Calculated properties

- cristobalite-type BAsO₄ in I4̄: DFT (PBE) ΔE_f -1.67 eV per atom
- hexagonal W₃Re₂Si₃C in P6₃/mcm: DFT (r2SCAN) crystal density 14.43 g/cc, cohesive energy (E_coh) 6.78 eV per atom, D(E_F) 0.648 per eV per atom
- monoclinic La₃TeS₂Br₃ in P2₁/m: r2SCAN+D4 ΔE_f -2.31 eV per atom
- orthorhombic AlSi₂N₃H₂ in Cmc2₁: DFT (PBE) crystal density 2.08 g/cc, decomposition energy (negative if stable) 88 meV atom⁻¹, cohesive energy (E_coh) 4.84 eV per atom
- tetragonal RbCuWS₄ in I4̄: DFT (r2SCAN) V/N 26.1 Å^3/atom
- orthorhombic Ni₃AsP₂ in Cmc2₁, non-spin-polarized: DFT (r2SCAN) theoretical band gap 0.00 eV
- monoclinic NaAuHfTe₃ in P2₁/m: DFT (r2SCAN) ΔE_f -0.81 eV per atom
- HgCr2O4 in Fd-3m: DFT (r2SCAN) crystal density 7.47 g/cc, decomposition energy (negative if stable) 46 meV atom⁻¹, cohesive energy (E_coh) 4.52 eV per atom [experimental value: density 7540 kg/m³ (cubic F)]
- Ca3Pt4Ga4 in I-43m: DFT (r2SCAN) crystal density 8.58 g/cc, decomposition energy (negative if stable) 14 meV atom⁻¹, cohesive energy (E_coh) 4.59 eV per atom, D(E_F) 0.27 per eV per atom
- CaCu2Si2 in I4/mmm: DFT (PBE) V/N 16.4 Å^3/atom [experimental value: volume 16.32 Å³/atom (diffraction)]
- BaSiO3 in Pna21: hybrid DFT (HSE06) net magnetization 0.00 μB per atom
- tetragonal MgCo₄P₂ in P4₂/mnm: DFT (r2SCAN) crystal density 6.51 g/cc, cohesive energy (E_coh) 4.29 eV per atom, D(E_F) 0.581 per eV per atom